{"formula": "YFeSi", "sg": "P4/nmm, #129", "case": "neutral Y vacancy (VY), 24-atom cell, from the pure elements", "xc": "MACE-MPA-0 (machine-learned potential)", "energy of formation [eV]": 2.90}
{"formula": "Sr2GeN2", "sg": "Cmce", "xc": "PET-OMAD-S (machine-learned potential)", "V/N [Å3/atom]": 18.3, "measured": "Sr2GeN2 (P42/mbc): volume 18.74 Å³/atom (diffraction)"}
{"formula": "FePt₂Ni", "sg": "I-4m2, #119", "case": "(100) surface plane, 7.4 Å film", "xc": "HSE06", "workfunction [eV]": 4.69}
{"formula": "L12 TiAl₃", "sg": "Pm-3m, #221", "case": "Co substituting for Ti (CoTi), 1 in 8", "xc": "r²SCAN", "substitution energy E_sub [eV]": 1.52}
{"formula": "Mg2SnSiP4", "sg": "I-4", "case": "Ga substituting for Sn, 1 in 8", "xc": "r²SCAN", "substitution energy E_sub [eV]": 0.50}
{"formula": "CaPt₄Au₈", "sg": "C2/m, #12", "case": "Ag substituting for Au (AgAu) (next to 6 Au and 4 Pt), 1 in 16", "xc": "PBEsol", "substitution energy E_sub [eV]": 0.06}
{"formula": "In4AlAs3Sb2", "sg": "R3m", "case": "(11-20) surface, 8.7 Å film", "xc": "HSE06", "calculated energy gap [eV]": 1.48}
{"formula": "CaSnZn2O4", "sg": "Pmm2", "xc": "SOGGA", "E_f [eV/atom]": -1.65}